Calculated properties

monoclinic Cu$_{2}$CdSiS$_{2}$Se$_{2}$ (space group C2, no. 5), +2.25% shear strain between [100] and [010]
functional: HSE06
theoretical E$_{g}$: 1.88 eV

tetragonal carbon dioxide (CO$_{2}$) (space group P4$_{2}$/mnm, no. 136), started as P42/mnm
functional: rVV10
arithmetic mean of the Voigt and Reuss shear moduli: 4.56 GPa
polycrystalline Young's modulus (Hill): 11.85 GPa
relative energy E$_{rel}$ (reference: Pbcn structure): -5.57 meV/atom
Poisson's ratio ν$_{H}$ in the Hill approximation: 0.301
experimental value: CO2 (Pa-3): Poisson's ratio = 0.26 (80 K); CO2 (solid, Pa-3): Young's modulus = 13.12 GPa (80 K)

trigonal Cd$_{2}$Hg$_{2}$STe$_{3}$ (space group P3m1, no. 156), -1% biaxial strain in the (0001) plane
functional: PBE0-1/3+SOC
atomic volume: 31.9 Å3/atom

tetragonal MnFe$_{3}$S$_{4}$ (space group P$\bar{4}$2m, no. 111), on the lattice of MnFe3Se4
functional: AM05
magnetization M: 0.15 μB/atom

tetragonal Cr$_{8}$Co (space group I4/mmm, no. 139)
functional: GGA-PBEsol
magnetization M: 0.25 μB/atom

orthorhombic Cu$_{2}$CdGeS$_{2}$Te$_{2}$ (space group Ama2, no. 40)
functional: PET-OMat-S (machine-learned potential)
v$_{t}$ (polycrystal): 1.961 km/s
elastic-constant Debye temperature T$_{D}$: 224.8 K

B7PAs2Sb4 (space group R3m)
functional: evGW@r²SCAN
theoretical E$_{g}$: 1.16 eV

monoclinic FeZn$_{13}$ (space group C2/m, no. 12), +2.4% biaxial strain in the (001) plane
functional: r²SCAN
mean density of states in a window of roughly ±0.4 eV centred on E$_{F}$: 0.272 states/eV per atom
average in-plane normal stress (+ tensile, − compressive): 3.883 GPa

monoclinic BiSbS$_{3}$ (space group C2/m, no. 12)
functional: rev-vdW-DF2
atomic volume: 24.9 Å3/atom

trigonal HfTiBr$_{6}$ (space group P$\bar{3}$1m, no. 162)
functional: PBEsol+DMFT
largest lasting magnetic moment of any d shell in the paramagnetic regime: 1.563 Bohr magnetons
largest instantaneous d-shell magnetic moment: 1.905 Bohr magnetons

cubic YAl$_{12}$ (space group Fm$\bar{3}$m, no. 225)
functional: HSE06
theoretical E$_{g}$: 0.00 eV

rhombohedral MgV$_{2}$ZrO$_{6}$ (space group R3, no. 146), spins alternating (0001) planes
functional: r²SCAN
atomic volume: 10.7 Å3/atom

monoclinic gallium tantalate (GaTaO$_{4}$) (space group C2/m, no. 12)
functional: PET-OMat-S (machine-learned potential)
lowest zone-center optical phonon frequency (negative if imaginary): 83.73 cm-1

orthorhombic CoPd (space group Pmma, no. 51), +1.5% biaxial strain in the (001) plane
functional: MEAM (force field)
atomic volume: 13.2 Å3/atom

rhombohedral Mg$_{2}$PbHg$_{4}$Te$_{7}$ (space group R3m, no. 160)
functional: GGA-PBEsol
atomic volume: 35.7 Å3/atom

CaCoS2O8 (space group C2/m), -1% uniaxial strain along [100]
functional: HSE06
atomic volume: 12.4 Å3/atom